Simulation summary

- Cr1 N2 O2 Sc2 in P-6m2, #187: HSE06 net magnetization 0.25 μ_B/atom
- Cd1 Hg2 S3 in P3m1, #156: PBEsol lowest Γ-point phonon frequency excluding acoustic modes (imaginary reported as negative) 24.11 cm-1
- Hf1 N4 Sn1 Zn2 in Pc, #7, -0.75% uniaxial deformation along [010]: PET-MAD-S 1.6 (machine-learned potential) energy difference ΔE with respect to the unstrained lattice 0.416 meV per atom, uniaxial stress σ (positive in tension) -1.286 GPa
- Al1 As2 Ga2 P1 in Imm2, #44, +2.4% uniaxial deformation along [001]: PBE energy difference ΔE with respect to the unstrained lattice 3.186 meV per atom, uniaxial stress σ (positive in tension) 1.961 GPa
- Ag3 Co2 Cu1 Sn2 in Amm2, #38: PET-OMat-S (machine-learned potential) bulk elastic modulus 89 GPa
- Mo1 N2 Nb1 in P-3m1, #164, -2% uniaxial deformation along [0001]: PBEsol unit-cell edge length a 2.880 Å, unit-cell edge length c 5.602 Å, D_calc 8.948 g/cm^3, mean distance to the closest neighbouring atom 2.165 Å, minimum first-shell distance around Nb 2.193 Å, longest Nb–X distance (X = first-shell neighbor) 2.193 Å
- Mg1 O2 Zn1 in P3m1, #156, +2.4% equibiaxial strain in (0001): LDA (VWN) theoretical minimum vertical band gap 1.639 eV [observed: Mg1 O2 Zn1 (alloy, P63mc): band gap = 4.5 eV (film)]
- O2 Sn1 in P3_221, #154, in the TiO2 lattice: HSEsol theoretical minimum vertical band gap 3.586 eV [observed: unstrained O2 Sn1 (rutile, P42/mnm): band gap = 3.7 eV (0 K)]
- Bi1 Fe1 La2 O6 in R-3, #148: r²SCAN+rVV10 theoretical bandgap energy 0.68 eV
- Ru2 Ta1 Ti1 in P4/mmm, #123, in the TiWRu2 lattice: r2SCAN DOS within ~0.2 eV of EF 0.744 states/eV per atom, average Fermi velocity 4.200 10⁵ m/s
- Hf1 Pt1 Se4 in P2/m, #10: rVV10 (remark: doubtful: it includes the strain energy of another functional's geometry) heat of formation -0.72 eV/atom
- Br1 Mg2 P1 in R3m, #160: PBE+D3(BJ) heat of formation -0.79 eV/atom
- Ag1 Fe1 O2 in R-3m, #166, +1.5% uniaxial deformation along [1-100]: PBEsol V/N 10.8 Å^3/atom [observed: unstrained Ag1 Fe1 O2 (R-3m): volume = 12.39 Å³/atom (diffraction)]
- AlCu in P-1: LAK DOS within ~0.2 eV of EF 0.199 states/eV per atom
- As1 Ga4 Sb3 in Pmm2, #25: r2SCAN unit-cell edge length a 4.257 Å, lattice parameter b 8.525 Å, unit-cell edge length c 6.003 Å, D_calc 5.481 g/cm^3, mean distance to the closest neighbouring atom 2.561 Å
- AgMg2InSe4 in Cm: MACE-MPA-0 (machine-learned potential) heat of formation -0.83 eV/atom
- Mg3 S2 Se1 in P-3m1, #164, -1% equibiaxial strain in (11-20): LDA theoretical bandgap energy 1.87 eV
- F8 Mn1 Ni1 Rb2 in P2_1/c, #14: PBE+U maximum local spin moment 3.090 μB
- Sc2 Se2 Te1, isolated sheet, in-plane strain: -1.5%, biaxial: PBE mean distance to the closest neighbouring atom 2.741 Å, height difference Δz between the highest and lowest atoms 6.565 Å, minimum first-shell distance around Sc 2.617 Å, longest Sc–X distance (X = first-shell neighbor) 2.870 Å
- Bi1 Sb3 Te6 in R3m, #160, -3.6% uniaxial deformation along [1-100], cell otherwise fixed: PET-OMat-S+D3(BJ) (machine-learned potential) energy difference ΔE with respect to the unstrained lattice 7.857 meV per atom, uniaxial stress σ (positive in tension) -2.248 GPa
- Ba2 Hf3 O9 Sr1 in P4/mmm, #123: PW91 theoretical minimum vertical band gap 3.828 eV
- Ge1 Hf1 N4 Si1 in Cm, #8, (001) in-plane biaxial strain of +2.4%, no out-of-plane cell relaxation: PET-OMAD-S+D3(BJ) (machine-learned potential) energy difference ΔE with respect to the unstrained lattice 20.25 meV per atom, average in-plane normal stress (+ tensile, − compressive) 12.21 GPa
- Bi2 Se1 Te2, isolated sheet, uniaxial strain εyy = +1%, y in-plane and ⊥ shortest lattice vector: r2SCAN (remark: doubtful) conduction band minimum below the vacuum level 4.92 eV
- Bi2TiAlO6 in Amm2, +2% uniaxial strain along [010]: LDA DOS within ~0.2 eV of EF 0.409 states/eV per atom, maximum local spin moment 0.000 μB